Computed values

## SrRh2B2N in I4/mmm
SevenNet-l3i5 (machine-learned potential) results
polycrystalline shear modulus in the Voigt-Reuss-Hill approximation: 52.26 GPa
Young's modulus (Voigt–Reuss–Hill average): 141.2 GPa
elastic stiffness coefficient c11: 205.8 GPa
elastic stiffness coefficient c12: 153.2 GPa
elastic stiffness coefficient c13: 120.1 GPa
elastic stiffness coefficient c33: 228.8 GPa

## beta-trisilicon tetranitride, (0001) biaxial strain, ε = +1.5%
r²SCAN results
lattice constant a: 7.720 Å
c-axis lattice parameter: 2.890 Å
ρ: 3.124 g/cc
mean nearest-neighbour distance: 1.744 Å
min. N–1NN distance: 1.743 Å
distance from nitrogen to the furthest atom in its first coordination sphere: 1.753 Å
expt.: unstrained Si3N4 (P63/m): density = 3.2 g/cm³ (ceramic, hot-pressed, >95% Si3N4); unstrained Si3N4 (hexagonal, P63/m): a = 7.608, c = 2.911 Å (298 K, hexagonal form with the shorter c axis)

## YAg5As in P4/mmm
vdW-DF3-opt2 results
remark: doubtful: it includes the strain energy of another functional's geometry
formation energy from the elements: 0.00 eV atom⁻¹

## orthorhombic ZrNi5 in Cmmm, +1.6% [010] uniaxial strain, lateral dimensions fixed
PBEsol results
remark: without LO-TO splitting
top zone-centre optical mode: 256 1/cm

## Zr2MgAl in Pmmm
r²SCAN results
bulk resistivity at room temperature: 36.1 μΩ-cm

## orthorhombic CdSiPBi in I2_12_12_1, +2.4% [010] uniaxial strain, lateral dimensions fixed
PBEsol results
remark: without LO-TO splitting
top zone-centre optical mode: 401 1/cm

## tetragonal Ba4Hf3O10 in I4/mmm, +2.25% [100]/[001] shear strain
PET-OMat-S (machine-learned potential) results
wavenumber of the lowest-lying optical phonon at the Brillouin zone centre (negative if imaginary): 52.48 1/cm

## NiO in R-3m
HSE06 results
volume per atom: 9.1 Å3/atom
expt.: NiO (Fm-3m): volume = 9.11 Å³/atom (diffraction)